First-principles data

| compound | method | elastic constant C33 [GPa] | elastic constant C44 [GPa] | elastic constant C66 [GPa] | expt. |
|---|---|---|---|---|---|
| cubic Laves phase HfV$_2$ | r2SCAN meta-GGA | 195 | 29.1 | 54.2 | C44 = 17 GPa (200 K, sound velocity) |